rev-vdW-DF2 gives Ge₂H₆ICl (Cm, no. 8) an energy of formation of -0.09 eV per atom.
r2SCAN meta-GGA predicts that AuSn2 (Fm-3m) has a volume of 25.3 Å³ per atom. Experiment gives AuSn2 (Pbca) a volume of 23.72 Å³/atom (diffraction).
r2SCAN+U gives SrAcTi₂O₆ (Fm3̄m, no. 225) an energy of formation of -3.52 eV per atom.
DFT (PBE) predicts that V₁₁Pt₅ (P4̄m2, no. 115) has a net moment of 0.00 μB per atom.
r2SCAN+U predicts that BeAl₂VO₆ (P1̄, no. 2) has an energy of formation of -2.99 eV per atom.
r2SCAN meta-GGA predicts that CoOsSb₄ (C2/m, no. 12) has a net moment of 0.00 μB per atom.
r2SCAN meta-GGA gives MoCoPd₆ (P6₃/mmc, no. 194) a volume of 14.6 Å³ per atom.
HSE06+D3 predicts that Mo₂(OH)Cl₅ (Pm, no. 6) has a calculated band gap of 2.95 eV.
the filling of voids (a learned potential's choice of filling) predicts that NiInF₆ (C2, no. 5) (element: Li) has a Li atoms taken up per formula unit of 1.
rev-vdW-DF2 gives SnO (R3c, no. 161) a volume of 20.9 Å³ per atom. Measurements on SnO (P4/nmm) find a volume of 18.13 Å³/atom (296 K, diffraction).
r2SCAN meta-GGA predicts that Na₂CrO₄ (Cmcm, no. 63) has a bulk modulus of 45 GPa.
r2SCAN meta-GGA gives CaSiF₆ (R3̄, no. 148) a volume of 13.5 Å³ per atom.
r2SCAN meta-GGA predicts that MnReF₆ (R3̄, no. 148) has a magnetisation μ0M in r2SCAN of 0.21 T.
r2SCAN meta-GGA predicts that KYMgCl₆ (P312, no. 149) has an energy of formation of -2.42 eV per atom.
DFT (PBE) gives LiBa₂AlGe₂ (P4̄m2, no. 115) a density of 4.64 g/cm³, an energy above competing phases of -34 meV/atom, a cohesive energy of 3.24 eV/atom and a states at Fermi level of 0.13 per eV per atom.
r2SCAN+rVV10 gives greigite (Fe3S4) (Fd-3m) a largest atomic moment of 3.41 μB, a magnetisation of 0.39 T, a size of the spin polarisation at Fermi level of 93 % and a lead of parallel spins over the best other order of -325 meV per magnetic atom. Measurements on it find an ordered moment of 3.25 μB (for Fe, on the octahedral site, the larger of the two, at 10 K, by neutron powder diffraction) and a saturation moment per atom of 0.4843 μB (powder, 10 K, magnetometry).
r2SCAN meta-GGA gives UCoGe (Pnma, no. 62) a volume of 17.6 Å³ per atom.
r2SCAN+rVV10 gives K₂Ag₂GeSe₄ (Fddd, no. 70) a density of 4.63 g/cm³, an energy above competing phases of -11 meV/atom and a cohesive energy of 3.29 eV/atom. As measured, K2Ag2GeSe4 (orthorhombic) has a density of 4.56 g/cm³ (X-ray density).
r2SCAN meta-GGA gives ScInF6 (Imma) a density of 2.73 g/cm³, an energy above competing phases of 24 meV/atom and a cohesive energy of 4.97 eV/atom.
DFT (PBE) predicts that YZrBO₅ (C2/c, no. 15) has a density of 4.83 g/cm³, an energy above competing phases of 171 meV/atom and a cohesive energy of 7.09 eV/atom.
DFT (PBE) predicts that Er₂Ir₅B₄ (Fmmm, no. 69) (remark: 4f moments left out) has a net moment of 0.00 μB per atom.
r2SCAN+rVV10 predicts that TlAgHgTe2 (I-4m2) has a net moment of 0.00 μB per atom.
r2SCAN meta-GGA predicts that NaMoN₂ (P6₃/mmc, no. 194) has a calculated band gap of 0.00 eV.
r2SCAN meta-GGA gives FeNiB₂ (Amm2, no. 38) a volume of 8.0 Å³ per atom.
r2SCAN+U predicts that Ce₂UO₆ (Immm, no. 71) has a volume of 13.6 Å³ per atom.
r2SCAN meta-GGA gives Cs₂MgSi₄ (F4̄3m, no. 216) a volume of 30.7 Å³ per atom.
r2SCAN+rVV10 predicts that Tl₂SnBr₆ (Fm3̄m, no. 225) has a net moment of 0.00 μB per atom.
r2SCAN meta-GGA predicts that Sr₂NF (Fd3̄m, no. 227) has an electronic permittivity by r2SCAN of 4.29.
PBEsol+DMFT at 600 K, paramagnetic predicts that Mg₃NiMn₂O₆ (P3̄m1, no. 164) (double counting: following, kelvin: 600) has a gap of the paramagnet by DMFT of 4.1 eV, a paramagnet's largest lasting local moment along one axis by DMFT of 4.8 μB and a largest instantaneous local moment along one axis by DMFT of 4.85 μB.
PBE linear response predicts that hexagonal Laves phase FeBe₂ (transition: Curie) has a Curie-Weiss temperature by linear response of 1418 K, a magnon bandwidth by linear response of 1022 meV and a spin-wave stiffness by linear response of 518 meV Å².
r2SCAN meta-GGA gives Ta₂Mn₃Fe (P6₃/mmc, no. 194) an energy of formation of -0.08 eV per atom.
r2SCAN+rVV10 gives Cs₂TlBiCl₆ (P2₁/c, no. 14) a density of 4.21 g/cm³, an energy above competing phases of 13 meV/atom and a cohesive energy of 3.16 eV/atom.